Simulation summary

HSEsol gives the rubidium tungsten oxide Rb2WO4 (C2/m) a formation enthalpy of -2.2 eV per atom.
r2SCAN+rVV10 gives the lutetium silver copper selenide Lu2AgCuSe4 (P2/m) a formation enthalpy of -1.3 eV per atom.
r2SCAN+rVV10 gives the sodium magnesium scandium sulfide Na2MgSc2S5 (R3m) a formation enthalpy of -1.9 eV per atom.
r2SCAN predicts that the barium lanthanum uranium oxide BaLa2U2O10 (R-3m) has a formation enthalpy of -3.6 eV per atom.
r2SCAN+U gives the rubidium iron titanium oxide Rb2FeTiO4 (C2) a formation enthalpy of -2.2 eV per atom.
r2SCAN gives Ba5Te3I4 (C2/m) a formation enthalpy of -2.0 eV per atom.
r2SCAN predicts that the rubidium palladium fluoride Rb2PdF6 (Fm-3m) has a formation enthalpy of -2.3 eV per atom.
r2SCAN gives the Ba-Rh-Zn compound BaRhZn2 (R-3m) a formation enthalpy of -0.3 eV per atom.
r2SCAN+rVV10 predicts that the rubidium yttrium magnesium sulfide RbYMg2S4 (R-3m) has a formation enthalpy of -1.9 eV per atom.
PBEsol predicts that the neptunium platinum germanide NpPt2Ge2 (P21/c) has a formation enthalpy of -0.5 eV per atom.
PBE gives Cs2NiF6 (Fm-3m) a formation enthalpy of -2.2 eV per atom.
PBEsol predicts that the neodymium platinum silicide NdPt3Si2 (Imma) has a formation enthalpy of -0.9 eV per atom.
r2SCAN gives the Hf-Ag-Cd compound HfAg2Cd (Fm-3m) a formation enthalpy of 0.0 eV per atom.
Experimentally, Ce2C3 (I-43d) has a formation enthalpy of -176.6 kJ/mol (cubic, 298 K). PBE predicts that Pu2C3-type Ce2C3 has a formation enthalpy of -0.3 eV per atom.
r2SCAN gives the iron nickel hydride FeNi3H (Pm-3m) a formation enthalpy of -0.1 eV per atom.
r2SCAN gives BaCdH4 (I-42m) a formation enthalpy of -0.3 eV per atom.
Experimentally, Li3BN2 (P42/mnm) has a formation enthalpy of -534.5 kJ/mol (high-temperature oxide melt drop solution calorimetry). PBE gives Li3BN2 (P42/mnm) a formation enthalpy of -0.8 eV per atom.
r2SCAN+U predicts that CoOF (Pnma) (spin polarisation off) has a formation enthalpy of -1.4 eV per atom.
r2SCAN predicts that Rb2C3O7 (P21) has a formation enthalpy of -1.6 eV per atom.
r2SCAN predicts that KOCN (P4mm) has a formation enthalpy of -1.1 eV per atom.
PBE predicts that the cesium copper zirconium telluride Cs2Cu2ZrTe4 (P42/mcm) (spin polarisation off) has a formation enthalpy of -0.8 eV per atom.
When MnFe2O4 (Fd-3m) is measured, the formation enthalpy is -1229 kJ/mol (298 K). r2SCAN+U+rVV10 gives the manganese iron oxide MnFe2O4 (Cmcm) a formation enthalpy of -1.8 eV per atom.
PBE predicts that BaB2O3F2 (P21) has a formation enthalpy of -3.0 eV per atom.
r2SCAN+rVV10 gives the rubidium nickel bromide RbNiBr3 (P63/mmc) a formation enthalpy of -1.2 eV per atom.
PBE predicts that SbOF (Pmn21) has a formation enthalpy of -1.7 eV per atom.
PBE gives KNaFe2O4 (Pc) a formation enthalpy of -1.5 eV per atom.
r2SCAN gives the vanadium manganese phosphide VMnP (Pnma) a formation enthalpy of -0.8 eV per atom.
r2SCAN+rVV10 gives Ca2Cu3O4Br2 (I4/mmm) a formation enthalpy of -1.7 eV per atom.
r2SCAN predicts that Mn2CsAsS (I4mm) has a formation enthalpy of -1.0 eV per atom.
r2SCAN+rVV10 predicts that the potassium mercury telluride K2HgTe2 (Ibam) has a formation enthalpy of -0.9 eV per atom.
r2SCAN gives the copper manganese oxide Cu2MnO4 (Cmmm) a formation enthalpy of -1.2 eV per atom.
Experiment gives MgCa3Si2O8 (merwinite, P21/c) a formation enthalpy of -1090.9 kcal/mol (298 K). HSE06 predicts that MgCa3Si2O8 (C2/c) has a formation enthalpy of -3.1 eV per atom.